Computed values

| Crystal | Symmetry | experiment | Theory | Cell volume per atom [Å^3/atom] |
|---|---|---|---|---|
| MgTi$_{2}$Mo | P4/mmm, #123 | - | r²SCAN | 17.7 |
| BaPd$_{2}$Bi$_{2}$ | P2$_{1}$/m, #11 | - | r2SCAN+rVV10 | 26.0 |
| Y$_{9}$Mg$_{3}$C$_{2}$ | P-3m1, #164 | - | r²SCAN | 26.9 |
| Y$_{6}$RhIn$_{2}$ | P-62m, #189 | - | r²SCAN | 28.0 |
| HfZn$_{2}$Al$_{3}$ | Cmmm, #65 | - | r²SCAN | 16.0 |
| Mn$_{3}$Pd$_{7}$ | C2/m, #12 | - | r²SCAN | 14.9 |
| platinum monogermanide | C2/m, #12 | PtGe (Pnma): volume = 16.08 Å³/atom (diffraction) | r²SCAN | 17.0 |
| Tl$_{3}$(SeO$_{4}$)$_{2}$ | R-3m, #166 | - | r2SCAN+rVV10 | 15.8 |
| CaLaPTe | R3m, #160 | - | r2SCAN+rVV10 | 29.8 |
| CsHBrCl | Ima2, #46 | - | r2SCAN+rVV10 | 31.4 |
| Ca$_{4}$Pt$_{2}$N | I4/mmm, #139 | - | r²SCAN | 22.7 |
| La$_{3}$BiPO | P2$_{1}$/m, #11 | - | r2SCAN+rVV10 | 29.7 |
| BaAu$_{2}$InSe$_{4}$ | I222, #23 | - | r2SCAN+rVV10 | 26.8 |
| 2-MnP4 | P-1 | volume = 14.61 Å³/atom (diffraction) | r²SCAN | 14.5 |
| Rb3Pa2NpTe6 | C2/m | - | r2SCAN+rVV10 | 37.6 |
| La$_{3}$Rh$_{4}$Sn$_{2}$ | C2/m, #12 | - | r²SCAN | 22.8 |
| KHBr$_{3}$ | P2$_{1}$/c, #14 | - | r2SCAN+rVV10 | 29.1 |
| K2BaCe3O8 | R3m | - | r²SCAN | 19.5 |
| C7H9CoNO7 | P-1 | - | r2SCAN+U+rVV10 | 8.7 |
| MgFeCl$_{5}$ | C2/c, #15 | - | r2SCAN+U+rVV10 | 25.8 |
| Al2W3O12 | Pbcn | - | r²SCAN | 15.4 |
| C$_{26}$H$_{28}$CoN$_{6}$O$_{8}$ | P-1, #2 | - | r2SCAN+rVV10 | 9.3 |
| La4NiGe2 | P21/m | - | r²SCAN | 28.2 |
| Cr$_{4}$OF$_{11}$ | P1, #1 | - | r2SCAN+U | 11.5 |